Computed values

Ag₆MnF₁₂ in R3̄
functional: hybrid DFT (HSE06)
calculated band gap: 0.00 eV

LiZnN in F-43m
functional: hybrid DFT (HSE06)
calculated band gap: 1.90 eV
experiment: band gap 1.98 eV (photoacoustic spectroscopy)